DFT results

Formula; Space group; Case; Functional; Mean atomic volume [Å³ per atom]; experiment
monoclinic ordered Si₀.₅Ge₂.₅N₄; Pm, no. 6; (010)-plane biaxial strain: -2%; PBEsol; 12; -
ZrTiO4; I-4m2; -; r²SCAN+rVV10; 13; -
hexagonal Ba₃AsBi; P6₃/mmc, no. 194; -; PBE; 44; -
rhombohedral GaAl₂B₂N₅; R3m, no. 160; R3m ordered phase, 25% dissimilar pairs; PBEsol; 9; -
beta-Sb2Te3; C2/m; at 2 GPa; LDA; 29; Sb2Te3 (R-3m) at ambient pressure: volume 31.97 Å³/atom (302 K, diffraction)
monoclinic ordered Mg₀.₂₅Zn₀.₇₅O; Cm, no. 8; (100)-plane biaxial strain: +2.4%; PBEsol; 12; -
brookite TiO2; Pbca; -1.5% biaxial strain in the (100) plane; PBE; 11; unstrained TiO2 (Pbca): volume 10.72 Å³/atom (diffraction)
WSiC2; P63mc; -; SevenNet-0 (machine-learned potential); 12; -